First-principles data

According to HSE06@PBE, the AlGaO3 (0001) surface (space group R-3) (17.7 Å film) has an E_vac − E_CBM of 2.34 eV.
At the LDA level, Si3CGe2 (space group P3m1) shows an average DOS within approximately ±0.2 eV of the Fermi level of 0.139 states/eV per atom.
At the PBEsol level, a two-dimensional crystal of Sn2ZrPtS8 shows a ΔE_mix vs. isostructural 2D SnPtS4 and 2D SnZrS4 of 29.92 meV per atom.
At the LDA level, a two-dimensional crystal of 6H-cadmium iodide (space group P3m1) (4 layers) shows an E_vac − E_CBM of 4.20 eV.
At the rVV10 level, N on the S site (NS) (site 4 of 4) in MoSTe (space group P3m1) (8.33% N) shows a lattice parameter a of 3.388 angstrom, a c of 26.53 angstrom, an avg. dopant–NN distance (3 neighbors) of 2.060 angstrom and a ΔV/V (per-atom volumes) of -1.173 %.
At the PBEsol+D3 level, CdIn2S4 (cadmium indium sulfide) (space group Fd-3m) shows a mean atomic volume of 22.1 Å³ per atom. Experimentally, CdIn2S4 (Fd-3m) has a volume of 22.48 Å³/atom (diffraction).
According to PBE, the GeSi2N4 (0 1 0) surface (space group P21/m) (7.4 Å film) has a computed E_g of 1.11 eV.
At the r²SCAN level, the neutral Mg vacancy (VMg) (site 2 of 2) in Mg2CdZnO4 (space group Cm) (32-atom cell) shows an average nearest-neighbor outward relaxation at the defect site of 0.412 angstrom and a maximum host-atom displacement Δr_max of 0.713 angstrom.